DFT results

Y3Cu4Si4 [Immm], compare: mixture by DFT (PBE) => volume in PBE 16.94 Å³ per atom, formation energy in PBE -0.653 eV per atom
Th2N2Te [P-3m1], compare: structure by DFT (PBE) => volume in PBE 22.02 Å³ per atom, formation energy in PBE -1.729 eV per atom [measured: Th2N2Te (I4/mmm): volume = 21.81 Å³/atom (diffraction)]
LiZn2GaO4 [Pc], compare: mixture by DFT (PBE) => volume in PBE 11.71 Å³ per atom, formation energy in PBE -1.719 eV per atom
BaPaRhIr [Pmmn], compare: elements by DFT (PBE) => volume in PBE 26.92 Å³ per atom, formation energy in PBE -0.617 eV per atom